Nb4AlC3 (P63/mmc): calculated and measured properties

Young's modulus. Calculations give 392 GPa with LDA, 381 GPa with GGA-PBEsol, 403 GPa with PBE0, 406 GPa with r²SCAN0, 400 GPa with HSE, 368 GPa with vdW-DF3-opt2, 376 GPa with r²SCAN, 312 GPa with vdW-DF2, 368 GPa with LAK, 323 GPa with BLYP, 385 GPa with AM05, 361 GPa with GGA-PBE, 353 GPa with revPBE and 399 GPa with revPBE+D3. Experiment gives 306 GPa.